Calculated properties

| formula | space group | case | functional | remark | result | lab value |
|---|---|---|---|---|---|---|
| CaAgIn2 | Cmcm, orthorhombic | - | DFT (r2SCAN) | - | density of states within about 0.4 eV of the Fermi level 0.311 states/eV per atom; highest zone-centre vibration of the computed cell 173.0 cm⁻¹ | - |
| Ti2WC2Si | P3m1 | - | PET-MAD-S 1.6 (machine-learned potential) | - | elastic constant C44 161.0 GPa; Poisson's ratio (Hill average) 0.248; longitudinal speed of sound in a polycrystal 6.705 km/s; transverse speed of sound in a polycrystal 3.884 km/s; elastic Debye temperature 560.6 K | - |
| GaAl2N3 | P63mc | -0.5% biaxial strain in the (0001) plane | AM05 | - | calculated band gap 3.17 eV | GaAl2N3 (alloy, P63mc): band gap = 4.87 eV (film, optical transmittance and reflectance) |
| In4Al2As3Sb3 | P3m1, trigonal | - | PET-OMat-S (machine-learned potential) | - | bulk modulus 45 GPa | - |
| Sc6TaO12 | R-3, rhombohedral | - | HSE03 | - | calculated band gap 0.00 eV | - |
| Y2ZrInN | P4/mmm | - | DFT (PBEsol) | - | formation energy -1.04 eV per atom | - |
| lead selenide | P6_3mc, hexagonal | - | rVV10 | - | lowest optical phonon at the zone centre (negative if imaginary) 18.81 cm⁻¹ | - |
| B19 TiAu | Pmma | +1.5% biaxial strain in the (001) plane | DFT (PBEsol) | - | lowest optical phonon at the zone centre (negative if imaginary) 71.47 cm⁻¹ | - |
| YTaSbO | P4/nmm, tetragonal | - | TM | - | formation energy -1.71 eV per atom | - |
| zinc metasilicate | Amm2, orthorhombic | - | MN12-L | doubtful | hole mass (harmonic mean over directions) 2.085 m_e | - |
| PtAu2Zn3 | P4/mmm, tetragonal | - | DFT (r2SCAN) | without LO-TO splitting | highest zone-center phonon frequency 189 cm⁻¹ | - |
| Ge2N2O | Cmc2_1, orthorhombic | - | r2SCAN+D3(BJ)-ATM | without LO-TO splitting | highest zone-center phonon frequency 913 cm⁻¹ | - |